* NiIrSi in P4/nmm: r2SCAN lattice constant a 3.511 Å, unit cell dimension c 5.980 Å, density 12.57 g/cc, mean nearest-neighbour distance 2.330 Å, shortest nearest-neighbor distance 2.321 Å
* ZnPdLaGe2 in I-4m2, (100) facet, 8.4 Å film: r2SCAN+SOC surface energy 1.27 J m-2
* NiTe in R3m, sheet, 1 layer: r2SCAN+D3(BJ) mean nearest-neighbour distance 2.474 Å, out-of-plane distance between the outermost atoms 3.616 Å, lattice constant a 3.764 Å
* Sn2Pb3S4Se in I4mm, (100) facet, 4.2 Å film: HISS+SOC electron affinity (EA) 3.34 eV
* Ti2ZrHfS8 in C2/m, freestanding sheet, 1 layer: r2SCAN calculated Eg^dir 0.716 eV
* B6C in R-3m, substitutional Zn on the B site (next to 1 C), 1 in 48: AM05 mean density of states in a window of roughly ±0.4 eV centred on EF 0.136 states/eV per atom
* auricupride (Cu3Au), substitutional Mn on the Cu site, 1 in 24: r2SCAN substitution energy E_sub -0.24 eV
* Rh7V3 in C2/m: HSEsol mean density of states in a window of roughly ±0.2 eV centred on EF 0.521 states/eV per atom
* Fe2Co2Al7 in C2/m: PBEsol (remark: without LO-TO splitting) highest-frequency Γ mode without LO–TO splitting 482 cm-1
* Au3CuPd in Cm: PET-OMAD-S (machine-learned potential) transverse wave speed cT in a polycrystalline solid 1.450 km s⁻¹, Debye temperature from elastic constants 196.4 K
* Ge8S3Se3Te2 in Cm, freestanding sheet, 1 layer: MS1 calculated Eg^dir 1.287 eV
* Ti3Ru4Al, (100) film, about 9 Å thick ({110} on the underlying cubic axes), with Ir for the outermost Al: PBEsol mean nearest-neighbour distance 2.545 Å, out-of-plane distance between the outermost atoms 6.559 Å, minimum distance d_min from a substitution site to any atom in the rest of the slab 2.595 Å
* Mn3Ge2 in R-3m: PET-OMat-S (machine-learned potential) (remark: without LO-TO splitting) highest-frequency Γ mode without LO–TO splitting 302 cm-1
* Sr2GeO4 in P21/c: DD-r2SCANH calculated largest gap near EF 6.954 eV, calculated highest occupied to lowest unoccupied eigenvalue gap 6.954 eV
* Al6GaN3P4 in R3m, neutral Al vacancy defect (site 5 of 6), 42-atom cell: r2SCAN+D3(BJ) (remark: doubtful) total magnetization of the cell 0.336 μB, max. atomic spin moment ms 0.056 μB
* InCu2Mg in Fm-3m, (110) facet, 11.1 Å film: HSE06 calculated bandgap energy 0.00 eV
* AlGa4Sb5 in F222, substitutional Si on the Sb site (site 3 of 3), 1 in 15: r2SCAN+SOC mean density of states in a window of roughly ±0.4 eV centred on EF 0.370 states/eV per atom
* BiCoZr in F-43m: HSE06 calculated bandgap energy 1.35 eV
* Cs2BaZn2S4 in C2/m: HSE06 mean nearest-neighbour (NN) distance of zinc for a coordination number of 4 2.423 Å
* GaBNP, substitutional In on the Ga site in a sheet, 1 in 8: PBEsol valence band maximum below the vacuum level 5.40 eV
* NiCoIr2Al3Sc in Cm: HSE06 mean density of states in a window of roughly ±0.4 eV centred on EF 0.242 states/eV per atom
* ZrTi2Mo in P4/mmm, W substituting for Ti, 1 in 16: mBEEF mean density of states in a window of roughly ±0.4 eV centred on EF 1.316 states/eV per atom
* GaPdBa in P213, (110) facet, 9.6 Å film: HSE12 (remark: doubtful: it includes the strain energy of another functional's geometry) surface energy 0.63 J m-2
* ZrSnS4 in P21, (100) surface, 6.2 Å film: HSE06 calculated bandgap energy 2.53 eV
* VZr2Hf2Se10 in C2/m, freestanding sheet, 2 layers: SOGGA mean density of states in a window of roughly ±0.2 eV centred on EF 0.365 states/eV per atom, spin polarization near EF 82.36 %, max. atomic spin moment ms 1.210 μB
* Ti2TaNbN4 in I4/mmm, (100) surface, 6.5 Å film: HSE06 calculated bandgap energy 0.00 eV
* PdZrWSe6, Cl substituting for Se (site 4 of 6) in a sheet, 1 in 18: PET-OMat-S (machine-learned potential) substitution energy E_sub 0.01 eV
* Ga7InBa2 in P-4m2, neutral Ga vacancy defect (site 2 of 5), 30-atom cell, from the pure elements: r2SCAN (remark: doubtful) defect formation energy 0.71 eV
* MoTaSi2C4 in P3m1: PET-OMat-S (machine-learned potential) average volume per atom 12.0 Å³ per atom
* Pt3Ni2Ru in Amm2: r2SCAN (remark: doubtful: a missing or small moment may come from starting with too little spin, or none) ΔH_mix relative to RuNi5 (Amm2) and RuPt5 (Amm2) -107.3 meV atom⁻¹
* SnB2O3F2 in P31m, sheet, 2 layers: optB86b-vdW calculated bandgap energy 0.00 eV [observed: bulk SnB2O3F2 (P31m): band gap 5.1 eV (powder, UV-vis reflectance)]
* Cu3Ba4O6Se in Im-3m, neutral antisite Se on the Cu sublattice, 28-atom cell, from the pure elements: LDA defect formation energy 0.84 eV